Computed values

- GeS2 (I-42d, No. 122), uniaxially strained by -2.4% along [110]: hybrid DFT (HSE06) calculated band gap 3.81 eV; vs lab value: unstrained GeS2 (amorphous): optical gap = 3.07 eV
- anticotunnite Li2O: mBJ calculated band gap 7.71 eV; vs lab value: Li2O (Fm-3m): band gap = 8.0 eV (single crystal)
- Sn5S4Se (R-3m, No. 166), keeping the Pb5S4Se lattice: HISS+SOC calculated band gap 0.00 eV; vs lab value: SnS0.8Se0.2 (alloy, orthorhombic, Pnma): smallest direct gap = 1.2 eV (film, UV-Vis transmission)
- SiGe9 (I-4m2, No. 119), uniaxially strained by +0.8% along [110]: r2SCAN+rVV10 calculated band gap 0.49 eV
- ZnN6 (P2_1/c, No. 14), uniaxially strained by -1.5% along [010]: DD-r2SCANH calculated band gap 6.61 eV
- MgAg2GeSe4 (I-4): hybrid DFT (HSE06) calculated band gap 1.58 eV
- CsKNa2Te2 (P-3m1, No. 164): hybrid DFT (HSE06) calculated band gap 2.83 eV
- Cs3Bi2Br9 (P-3m1), +3% biaxial strain in the (0001) plane, other dimensions held: rev-vdW-DF2 calculated band gap 2.43 eV; vs lab value: unstrained Cs3Bi2Br9 (trigonal layered perovskite derivative, P-3m1): optical gap = 2.6 eV (powder, UV-vis diffuse reflectance)
- Al4BAs3Sb2 (R3m, No. 160), at a pressure of 0.5 GPa: PBE0 calculated band gap 0.51 eV
- CaCoF6 (R-3m, No. 166): DFT (r2SCAN) calculated band gap 0.63 eV
- AlRu (P2_1/m, No. 11), keeping the AlCu lattice: hybrid DFT (HSE06) calculated band gap 0.00 eV; vs lab value: unstrained AlRu (Pm-3m): band gap = 0 eV (metallic, no gap)
- Sn3SSe5 (R3, No. 146), under +3.6% shear between [1-100] and [11-20]: HSE06+D3(BJ) calculated band gap 1.23 eV; vs lab value: unstrained Sn3SSe5 (alloy, P-3m1): optical gap = 1.41 eV (300 K, piezoreflectance)